Within r2SCAN, trirutile-type magnesium bismuthate is found to have a computed band gap of 0.10 eV. Experimentally, it has a band gap of 1.66 eV (trirutile, powder, UV-Vis diffuse reflectance).

Within r2SCAN, LuPt2In in Fm-3m is found to have a volume of 18.6 Å³ per atom.

CsCl-type LaMg was studied in PBE, where its volume equals 31.2 Å³ per atom. In the lab, it shows a volume of 31.05 Å³/atom (diffraction).

a surface of H3CO–Si–Si–NH2 dimers strained by −1% was studied in Quantum ESPRESSO (PBE, equivalent core), where its Si 2p shift of the left atom equals 0.93 eV and its Si 2p shift of the right atom equals 0.68 eV.

Within r2SCAN, V6Au6Al2C3 in P-3m1 is found to have a net magnetic moment of 0.00 μB per atom.

thorium ditelluride (013) in Immm was studied in r2SCAN+rVV10, where its work function equals 5.13 eV.

MgTaN2 in P63/mmc was studied in r2SCAN, where its density equals 9.37 g/cm³, its energy above competing phases equals 68 meV/atom, its cohesive energy equals 6.11 eV/atom and its states at Fermi level equals 0.22 per eV per atom.

NV⁻ in diamond with back Si at (+0.1, +0.1, 0)% strain, 0.53% ¹³C and 10% ²⁹Si was studied in r2SCAN broken-symmetry total energies, where its zero-spin state above the triplet equals 0.25 eV.

ZrP2S6 in P42/m was studied in HSE06, where its computed least direct gap equals 2.77 eV.

ZrSnTe in P4/nmm was studied in r2SCAN+rVV10, where its density equals 7.71 g/cm³, its energy above competing phases equals -51 meV/atom, its cohesive energy equals 4.81 eV/atom and its states at Fermi level equals 0.22 per eV per atom. Experimentally, it has a density of 7.826 g/cm³ (tetragonal, calculated from X-ray cell).

Within HSE06+D3, TlBiP2S6 in P21 is found to have a formation energy of -0.42 eV per atom.

AlB2-type plutonium diboride (10-11) was studied in PBE, where its surface energy equals 1.75 J/m².

Within VASP (PBE+U), 25-nm-thick Ba-doped Ga20In16N36 is found to have a level above the valence edge of 1.021 eV, a barrier to electron capture of 0.0597 eV, a log10 of the SRH lifetime of -9.36 s and an internal quantum efficiency at 1000 A/cm² of 0.536 %.

Li2PdO3 (111) in C2/m was studied in r2SCAN (remark: may be polar), where its surface energy equals 1.51 J/m².

NaHf2RuAu2 in P4/mmm was studied in r2SCAN, where its volume equals 19.2 Å³ per atom.

Within r2SCAN+rVV10, the (131) surface of monoclinic Li3InCl6 in C2/m is found to have a surface energy of 0.30 J/m².

PbMg2I6 in P-3m1 was studied in r2SCAN, of the electrons alone, where its refractive index equals 2.139 and its birefringence equals 0.183.

dysprosium borate in P-1 was studied in r2SCAN, where its density equals 7.26 g/cm³ and its energy above competing phases equals 45 meV/atom. In the lab, DyBO3 (χ-DyBO3 (triclinic), P-1) shows a density of 7.113 g/cm³ (polymorph made under high pressure).

Within HSE06, Cd2ZnS3 in Cmc21 is found to have a computed band gap of 2.54 eV.

Within the study of doping limits (r2SCAN, against HSE06's band edges), SbO(PO4) in C2/c is found to have a p-type doping limit above the valence-band top of 1.18 eV and a n-type doping limit below the conduction-band bottom of -0.85 eV.

Within r2SCAN+D4, matlockite-type bismuth oxychloride (001) is found to have an ionization potential of 7.78 eV.

Within HSE06, CsLi2Cl3 in I4/mmm is found to have a computed band gap of 6.80 eV.

Within r2SCAN+rVV10, CaPb(OH)4 (011) in P2/m (remark: perhaps lowered by a distortion) is found to have a surface energy of 0.30 J/m².

Within r2SCAN, sodium disilicate in P21/c is found to have an electronic permittivity by r2SCAN of 2.30.

Within r2SCAN+rVV10, thallium calcium chloride in Cmcm is found to have a computed band gap of 4.45 eV.

Within HSE06, Na2TeBr6 in R-3 is found to have a computed least direct gap of 3.31 eV.

The (10-10) surface of Na2PtC2 in P-3m1 was studied in r2SCAN+rVV10, where its surface energy equals 0.44 J/m².

Within r2SCAN+rVV10, LaTaO2F4 in I4/m is found to have a density of 6.27 g/cm³ and a cohesive energy of 6.61 eV/atom.

Within PBE, ScZrTe4 in P2/m is found to have a net magnetic moment of 0.00 μB per atom.

CuAl2-type Ta2Ni in I4/mcm was studied in r2SCAN, where its mean surface energy of the equilibrium shape equals 2.85 J/m², its flatness of the equilibrium shape equals 1, its elongation of the equilibrium shape equals 1.01, its sphericity of the equilibrium shape equals 0.97 and its formation energy of a 5 nm particle equals 0.088 eV per atom.

lithium chloride in Fm-3m was studied in HSE06+D3, where its computed least direct gap equals 8.23 eV and its density equals 2.26 g/cm³. In experiments on it, the band gap is 9.4 eV and the density is 2.068 g/cm³ (single crystal, 295 K).

LiCaF3 in R3c was studied in r2SCAN, where its computed least direct gap equals 8.24 eV.